Task: estimate the MACE-MPA-0 (machine-learned potential) result for Cu2AgPt (I-4m2) (remark: without LO-TO splitting).
Answer: highest optical phonon frequency at Γ 192 cm⁻¹

Task: estimate the PET-OMat-S (machine-learned potential) result for Au2BaS2 (I4/mmm) (remark: without LO-TO splitting).
Answer: highest optical phonon frequency at Γ 212 cm⁻¹

Q: What does PBEsol give for α-Zr (P63/mmc) (remark: without LO-TO splitting)?
A: The highest optical phonon frequency at Γ is 162 cm⁻¹.

Q: What does PET-OMAD-S (machine-learned potential) give for CaO (burnt lime) (remark: without LO-TO splitting)?
A: The highest optical phonon frequency at Γ is 269 cm⁻¹.
In experiments on CaO (Fm-3m), the highest zone-centre phonon is 311 cm⁻¹.